Task: estimate the r²SCAN result for MgInBO4 [Pnma].
Answer: shear modulus μ 96 GPa and elastic modulus 244 GPa

Q: What does r2SCAN+rVV10 give for the Na$_2$TaNbTe$_4$ (11$\bar{2}$0) surface [P$\bar{6}$m2]?
A: The ionization potential (IP) is 3.99 eV.

Q: What does r2SCAN+rVV10 give for In$_3$Al$_3$SiS$_8$ [P$\bar{1}$]?
A: The atomic volume is 25.2 A^3/atom.

Q: What does r²SCAN give for Bi$_3$GeVMoO$_{12}$ [P1]?
A: The shear modulus μ is 36 GPa and the elastic modulus is 93 GPa.

Task: estimate the r²SCAN result for the ThFe$_4$P$_2$ (221) surface [P4$_2$/mnm].
Answer: surface energy per unit area 1.56 J/m²

Q: What does r²SCAN give for TiAl [C2/m]?
A: The atomic volume is 16.1 A^3/atom.

Q: What does r2SCAN+rVV10 give for YAcS$_3$ [Pnma]?
A: The density is 5.22 g/cm3, the energy above the convex hull of competing phases is -3 meV per atom and the atomisation energy per atom is 6.00 eV/atom.

Q: What does HSE06 give for BeWO$_4$ [P6$_4$22]?
A: The computed energy band gap is 6.39 eV.

Q: What does HSE06 give for Al2W3N6 [P63/mcm]?
A: The bulk modulus K at the HSE06 level is 311 GPa, the modulus of rigidity from HSE06 is 224 GPa and the Young's modulus calculated with HSE06 is 542 GPa.

Q: What does r²SCAN give for Bi$_2$ZnS$_4$ [Fd$\bar{3}$m]?
A: The E$_f$ is -0.50 eV/atom.

Task: estimate the HSE06 result for AmSiO$_4$ [I4$_1$/amd].
Answer: computed E$_g$^dir 2.03 eV

Q: What does GGA-PBEsol give for the (131) surface of Y2AcS4 [Cmcm]?
A: The surface energy per unit area is 0.75 J/m².

Q: What does r2SCAN with the RPA's correction give for a neutral platinum vacancy (VPt) in NdPt$_3$Be$_2$ [Cmmm]?
A: The RPA-corrected platinum vacancy formation energy is 1.99 eV.

Q: What does rev-vdW-DF2 give for BiSeI [P321]?
A: The density is 6.32 g/cm3 and the energy above the convex hull of competing phases is 20 meV per atom.
Experimentally, BiSeI (Pnma) has a density of 7.16 g/cm³ (298 K, X-ray).

Task: estimate the the study of doping limits (r2SCAN+rVV10, against HSE06's band edges) result for Sr$_2$SnSe$_4$ [Ama2].
Answer: p-type Fermi level limit above E$_v$ 0.69 eV, CBM energy minus n-type Fermi-level pinning energy 0.96 eV and max(n-type doping limit below CBM, p-type doping limit above VBM) 0.96 eV

Task: estimate the HSE06 with spin-orbit coupling result for BiPdO$_2$ [P2$_1$/m].
Answer: computed energy band gap 0.00 eV

Q: What does r2SCAN+rVV10 give for Rb$_4$CaBiI$_3$ [P4/nmm]?
A: The density is 3.78 g/cm3, the energy above the convex hull of competing phases is 21 meV per atom and the atomisation energy per atom is 2.80 eV/atom.

Q: What does r2SCANh give for PdGa15RhSn7O40 [P1]?
A: The E$_f$ is -1.81 eV/atom.

Q: What does r²SCAN give for IrCuZn6 [P4/mmm]?
A: The density is 10.04 g/cm3, the atomisation energy per atom is 2.64 eV/atom and the total density of states (TDOS) at E$_F$ is 0.251 per eV per atom.

Task: estimate the r2SCAN+U result for Cr2TiO5 [P-1].
Answer: bulk modulus 206 GPa

Task: estimate the r²SCAN result for Sc$_2$TaC$_2$ [P$\bar{3}$m1].
Answer: E$_f$ -0.77 eV/atom

Task: estimate the r2SCAN+rVV10 result for Mg2Cd2Te3Se [C2].
Answer: density 4.75 g/cm3, energy above the convex hull of competing phases 42 meV per atom and atomisation energy per atom 2.91 eV/atom

Task: estimate the r2SCAN+rVV10 result for the NbSbO$_5$ (010) surface [Cc].
Answer: ionization potential (IP) 7.42 eV

Q: What does r²SCAN give for ThSi [Cmcm]?
A: The atomic volume is 24.4 A^3/atom.
In experiments on ThSi (Pnma), the volume is 24.08 Å³/atom (diffraction).